trigonal Ru2PtNi in P3m1, -1.5% biaxial strain in the (0001) plane / DFT-PBEsol / mean magnitude of the group velocity on the Fermi surface 3.218 10⁵ m/s / E_strain 10.61 meV atom⁻¹ / mean in-plane normal stress in the tension-positive convention -8.924 GPa
CsCl-type CoAl, at 5 GPa / BLYP (remark: doubtful) / mean magnitude of the group velocity on the Fermi surface 2.799 10⁵ m/s
TiTaRu2 in Fm-3m / DFT-PBE / mean magnitude of the group velocity on the Fermi surface 3.420 10⁵ m/s / shear modulus (VRH average) 73.18 GPa / E_Hill 198.8 GPa / C11 308.8 GPa / C12 196.4 GPa / C44 87.29 GPa
hexagonal WC in P63mc, on the lattice of WN / DFT-r2SCAN / mean magnitude of the group velocity on the Fermi surface 4.043 10⁵ m/s
hexagonal MnTe in P63/mmc, +0.5% biaxial strain in the (11-20) plane / PBE+rVV10L / mean magnitude of the group velocity on the Fermi surface 3.436 10⁵ m/s / maximum local spin moment 3.725 μB [observed: MnTe (P63/mmc): ordered moment = 4.62 μB (for Mn, at 2 K, by neutron diffraction, on a single crystal)]
L12 Ni3Ge / DFT (LDA) / mean magnitude of the group velocity on the Fermi surface 1.655 10⁵ m/s
L12 Fe3Ni in Pm-3m / DFT-PBEsol (remark: doubtful) / mean magnitude of the group velocity on the Fermi surface 2.554 10⁵ m/s
hexagonal ZrN in P63/mmc, +1% uniaxial strain along [0001] / AM05 (remark: doubtful) / mean magnitude of the group velocity on the Fermi surface 4.741 10⁵ m/s
Cu3Ni in I4/mmm, -1% uniaxial strain along [100] / DFT-r2SCAN / mean magnitude of the group velocity on the Fermi surface 5.885 10⁵ m/s / E_strain 0.351 meV atom⁻¹ / axial stress under uniaxial loading (tensile positive) -0.919 GPa
rhombohedral CdCoO2 in R-3m, +3.6% biaxial strain in the (0001) plane / DFT-PBE / mean magnitude of the group velocity on the Fermi surface 0.525 10⁵ m/s / degree of spin polarisation around EF -98.90 % / maximum local spin moment 2.582 μB
TlHg3 in Pm-3m / DFT-PBEsol (remark: doubtful) / mean magnitude of the group velocity on the Fermi surface 13.05 10⁵ m/s
cubic CaPt2Cd in Fm-3m / AM05 / mean magnitude of the group velocity on the Fermi surface 6.625 10⁵ m/s
α-Ti3Au in Pm-3m / DFT-PBE (remark: doubtful) / mean magnitude of the group velocity on the Fermi surface 1.590 10⁵ m/s
rock-salt BiSe / vdW-DF-C09 (remark: doubtful) / mean magnitude of the group velocity on the Fermi surface 9.655 10⁵ m/s
tetragonal TiCoCuAg in P4mm / DFT-PBE (remark: doubtful) / mean magnitude of the group velocity on the Fermi surface 2.302 10⁵ m/s
L12 ScIn3 / DFT-PBE (remark: doubtful) / mean magnitude of the group velocity on the Fermi surface 5.727 10⁵ m/s